crystal; space group; case; experiment; method; remark; result
Ta2SnBa3O9; P-3m1; -; -; DFT (LDA); -; atomic volume 14.9 Å³/atom
hexagonal trisodium bismuthide; P6_3/mmc; -; -; DFT (LDA); doubtful; "Voigt–Reuss–Hill shear modulus 11.98 GPa; VRH Young's modulus 30.16 GPa; elastic stiffness coefficient c11 41.82 GPa; elastic stiffness coefficient c12 17.55 GPa; elastic stiffness coefficient c13 4.80 GPa; elastic stiffness coefficient c33 50.08 GPa"
CoCu3; Cmmm; +3% uniaxial strain along [100]; -; WC; -; net magnetization 0.33 μ_B/atom
ZrGe2N4; R3m; -; -; DFT-HSE06; -; computed bandgap 1.84 eV
LaSb2AlO6; R3; at 7.5 GPa; -; PET-OMat-S (machine-learned potential); -; atomic volume 13.3 Å³/atom
In3V3N8; Pm; +3.6% biaxial strain in the (001) plane, other dimensions held; -; DFT-PBE; doubtful; conduction-band effective mass 1.89 m_e
lanthanum hexaboride; Pm-3m; at 8 GPa; LaB6 (Pm-3m) at ambient pressure: volume = 10.26 Å³/atom (diffraction); DFT-PBEsol; -; atomic volume 9.7 Å³/atom
CuTaS2; P6_3mc; +3% biaxial strain in the (0001) plane; -; DFT-PBE; -; "strain energy 16.94 meV atom⁻¹; average in-plane normal stress (+ tensile, − compressive) 5.472 GPa"
CuCoSi4; R-3m; +1.5% biaxial strain in the (0001) plane; -; DFT-PBEsol; -; atomic volume 13.7 Å³/atom
CoBr2; -; sheet; -; DFT-PBEsol; -; workfunction 5.69 eV
WTiO5; I4mm; at 20 GPa; -; SevenNet-0 (machine-learned potential); -; atomic volume 14.9 Å³/atom
vanadium(IV) sulfide; Imma; -; -; DFT (LDA); -; "density of states within about 0.2 eV of the Fermi energy 0.544 states/eV per atom; spin polarization ratio near the Fermi energy 33.39 %; maximum site-projected spin moment 0.929 μ_B"
tungstic oxide; Pbca; -; WO3 (P21/c): volume = 13.24 Å³/atom (diffraction); DFT-PBE; -; atomic volume 14.3 Å³/atom
AlFeBi2O6; P4/mmm; -; -; MACE-MPA-0 (machine-learned potential); without LO-TO splitting; highest optical phonon frequency at Γ 624 cm^-1
SnInAg2; P3m1; +1.6% biaxial strain in the (0001) plane; -; DFT-PBEsol; -; "length of lattice vector a 3.193 Å; c 19.32 Å; density ρ 8.746 g/cm^3; average distance from each atom to its closest neighbor 2.939 Å; shortest bond length from Sn to its first coordination sphere 2.968 Å; maximum first-shell Sn–neighbour separation r_max 3.447 Å"
InF3; Pm-3m; -2.4% biaxial strain in the (001) plane; -; DFT-PBEsol; -; "strain energy 18.60 meV atom⁻¹; average in-plane normal stress (+ tensile, − compressive) -7.058 GPa"
Ga2CS; P3m1; +3.6% biaxial strain in the (10-10) plane; -; DFT (LDA); -; atomic volume 16.3 Å³/atom
ordered HfS1.5Se0.5; P3m1; -; -; DFT-PBE; -; hole eff. mass (directional harmonic avg.) 0.300 m_e
MgAl2SnO6; R32; at 8 GPa; -; DFT-r2SCAN; -; hole eff. mass (directional harmonic avg.) 0.763 m_e
double perovskite barium magnesium tungstate; Fm-3m; +0.8% biaxial strain in the (001) plane; -; CHGNet 0.3.0 (machine-learned potential); -; "strain energy 0.729 meV atom⁻¹; average in-plane normal stress (+ tensile, − compressive) 1.055 GPa"
W4Ta3; R3; +1.5% shear strain between [1-100] and [11-20]; -; EAM (force field); -; "strain energy 1.359 meV atom⁻¹; shearing stress 1.755 GPa"
Ti2W2AlC3; P3m1; -; -; PET-OMat-S (machine-learned potential); without LO-TO splitting; highest optical phonon frequency at Γ 694 cm^-1
FeMnSSe; -; 2D slab, +1.2% uniaxial strain in its plane, at right angles to a shortest lattice vector; -; DFT (LDA); doubtful; net magnetization 0.30 μ_B/atom
ordered MoTe1.5S0.5; -; 2D slab, +4.8% biaxial strain in its plane; -; optB88-vdW; doubtful; CBM depth below vacuum 4.43 eV
HfAl2SrO6; R32; at 8 GPa; -; DFT-r2SCAN; doubtful; hole eff. mass (directional harmonic avg.) 1.191 m_e
InPS3; Immm; -; -; DFT-PBE; doubtful; atomic volume 26.2 Å³/atom
HfZrS3O; Imma; Imm2 order with 36% unlike pairs; -; MACE-MPA-0 (machine-learned potential); -; "Γ-point frequency of the computational cell's topmost phonon branch 459.6 cm^-1; relative energy vs. Amm2 ordering 62.14 meV atom⁻¹"
alpha-B; R-3m; +1.5% uniaxial strain along [1-100]; -; DFT-PBEsol; without LO-TO splitting; highest optical phonon frequency at Γ 1176 cm^-1
CsCl-type ZnLa; Pm-3m; -; a = 3.759 Å (CsCl type, 298 K); DFT-PBE; -; "density ρ 6.367 g/cm^3; average distance from each atom to its closest neighbor 3.259 Å; length of lattice vector a 3.763 Å; La-site bond length averaged over the 8 nearest neighbours 3.259 Å"
TiSi3O8; P3m1; -; -; DFT-PBEsol; -; "density ρ 1.918 g/cm^3; average distance from each atom to its closest neighbor 1.630 Å; length of lattice vector a 5.381 Å; c 8.979 Å; Ti-site bond length averaged over the 4 nearest neighbours 1.780 Å"
CuPt-ordered InGaAs2; R3m; +3.6% biaxial strain in the (0001) plane, other dimensions held; Ga0.5In0.5As (alloy, F-43m): band gap = 0.72 eV (polycrystal, 300 K, direct, n = 5e16 to 2.5e18 cm-3, photoconductivity); PBE0; doubtful: the run may have ended in a false, metastable or unconverged electronic or spin state; computed lowest direct bandgap 0.861 eV
tungsten triselenide; P4/mbm; -; -; PBE+D3(BJ); -; atomic volume 33.5 Å³/atom